tetragonal ordered Ge0.75Si0.25 (P-4m2), -3% (001) biaxial strain by r²SCAN → average volume per atom 21.2 A^3/atom
K (Im-3m), -2% uniaxial strain along [110] by GGA-PBEsol → average volume per atom 71.4 A^3/atom [expt.: unstrained K (Im-3m): volume 72.23 Å³/atom (78 K, diffraction)]